First-principles data

PET-OMAD-S (machine-learned potential) predicts that Ti2GaN (R-3m, No. 166) (at 20 GPa) has a frequency of the lowest Γ-point optical mode (negative values denote imaginary frequencies) of 165.7 cm^-1.

r2SCAN+D3(BJ) gives SiSTe (R-3m) (+0.75% biaxial strain in the (0001) plane) a frequency of the lowest Γ-point optical mode (negative values denote imaginary frequencies) of 24.07 cm^-1.

WC+SOC gives Sc2Y (I4/mmm, No. 139) an electronic density of states near the Fermi level (within about 0.2 eV) of 1.728 states/eV per atom and an average Fermi velocity of 2.481 10⁵ m/s.

mBEEF gives AlLa3Y2 (P4/mmm, No. 123) a heat of formation of -0.09 eV/atom.

DFT-PBEsol gives NiSi2 (Pnnm) (on the lattice of PtSi2) (remark: without LO-TO splitting) a highest phonon wavenumber at q = 0 (without LO–TO splitting) of 336 cm^-1.

r2SCAN+SOC predicts that AgCu2AuSn2 (I4mm, No. 107) has an electronic density of states near the Fermi level (within about 0.2 eV) of 0.301 states/eV per atom.

DFT-r2SCAN gives ZrTiNb2N4 (Pmm2, No. 25) an electronic density of states near the Fermi level (within about 0.2 eV) of 0.348 states/eV per atom.

DFT-PBEsol predicts that Ti2RuCu (P4/mmm) has an intraband plasma frequency ωp (E ∥ c) of 4.986 eV, an orientation-averaged ρλ product of 8.665 10⁻¹⁶ Ω m², an in-plane ρλ product of 9.167 10⁻¹⁶ Ω m², a c-axis resistivity scaling figure of merit (ρ0λ) of 7.811 10⁻¹⁶ Ω m², a Poisson's ratio (Hill) of 0.368 and a longitudinal acoustic velocity (polycrystalline average) of 5.801 km/s.

PET-OMat-S (machine-learned potential) gives chalcopyrite-type CuPN2 (+1.5% uniaxial strain along [110]) a mean atomic volume of 9.8 Å³ per atom.

DFT-PBEsol gives CdGdPtGe2 (I-4m2, No. 119) a net magnetic moment μ of 1.39 μ_B/atom.

MACE-MPA-0 (machine-learned potential) gives W2Pt (I4/mcm, No. 140) (remark: without LO-TO splitting) a highest phonon wavenumber at q = 0 (without LO–TO splitting) of 220 cm^-1.

DFT-PBEsol gives Ba2EuCaMg2 (I4/mmm, No. 139) (remark: not the ground state) an electronic density of states near the Fermi level (within about 0.4 eV) of 1.898 states/eV per atom, a spin polarization around the Fermi energy of 43.82 % and a largest on-site spin moment of 7.035 μ_B.

DFT-HSE06 gives Cd2SnSiAs4 (I-4, No. 82) a computed minimum direct band gap of 0.829 eV.

Measurements on unstrained MoP (P-6m2) find a band gap of 0 eV (a metal, no gap). optB88-vdW predicts that MoP (P-6m2) (+0.5% biaxial strain in the (0001) plane) has a computed band gap of 0.00 eV.

DFT-HSE06 gives ScPd2Zn (P4/mmm) a computed band gap of 0.00 eV.

As measured, AlAsO4 (trigonal, P3121) has a refractive index of 1.596 (at 589.6 nm). DFT-r2SCAN predicts that AlAsO4 (P2/c, No. 13) has a frequency of the lowest Γ-point optical mode (negative values denote imaginary frequencies) of 232.2 cm^-1, an average electronic part of the relative permittivity of 3.709 and a n_avg (long-wavelength limit, mean over directions) of 1.926.

DFT-HSE06 predicts that TaMo2Ga (P4/mmm, No. 123) has a ΘD (elastic) of 400.0 K.

MN12-SX predicts that ZrNi4Ag (F-43m, No. 216) (-1.2% biaxial strain in the (001) plane) has a computed band gap of 0.00 eV.

SevenNet-l3i5 (machine-learned potential) gives Pd3Co2CuIn6 (R-3) a mean atomic volume of 19.8 Å³ per atom.

DFT-HSE06 predicts that AgGaSe2O8 (C2/m, No. 12) (on the lattice of AgAlSe2O8) has an average nearest-neighbor distance of 1.713 Å and a mean distance d_avg of the 6 nearest atoms from the Ga site of 1.962 Å.

DFT-r2SCAN predicts that ScZr3N4 (Cmmm, No. 65) has an electronic density of states near the Fermi level (within about 0.2 eV) of 0.286 states/eV per atom.

PET-MAD-S 1.6 (machine-learned potential) gives BaO (P63/m, No. 176) an energy relative to the rock-salt phase of 159.8 meV/atom.

BLYP gives La6As2Se3S (C2) an electronic density of states near the Fermi level (within about 0.4 eV) of 0.528 states/eV per atom.

DFT-PBEsol predicts that SnPb3CGe3 (P3m1) has a mean atomic volume of 27.2 Å³ per atom.

DFT-PBEsol predicts that ZnCdGa4O8 (F-43m, No. 216) has a static k value of 11.6.

rSCAN gives LiYNiSi (F-43m) (on the lattice of LiYPdSi) a largest on-site spin moment of 0.000 μ_B.

DFT-PBEsol gives Cd5ZnS4Se2 (P3m1, No. 156) a frequency of the lowest Γ-point optical mode (negative values denote imaginary frequencies) of 23.74 cm^-1.

DFT-r2SCAN predicts that Hg2MnZnS2Se2 (Cm, No. 8) (remark: not the ground state) has a largest on-site spin moment of 4.414 μ_B and an energy relative to the composition-weighted average of HgZnSSe and HgMnSSe in their Cm forms of -6.214 meV/atom.

BEEF-vdW gives InGaBi2S2 (Cm) (+2.25% shear strain between [001] and [010]) an elastic strain energy of 0.728 meV/atom and a tangential stress of 0.325 GPa.

DFT-PBEsol gives LaCuAs (P63/mmc, No. 194) an incompressibility of 97 GPa.

DFT (LDA) gives LiClF2 (P63/mmc) a heat of formation of -2.12 eV/atom.

r2SCAN+SOC predicts that Ti2RuSi2 (Immm, No. 71) (-0.8% biaxial strain in the (001) plane) has an electronic density of states near the Fermi level (within about 0.2 eV) of 0.596 states/eV per atom, an elastic strain energy of 2.766 meV/atom and an average in-plane stress (tensile positive) of -3.850 GPa.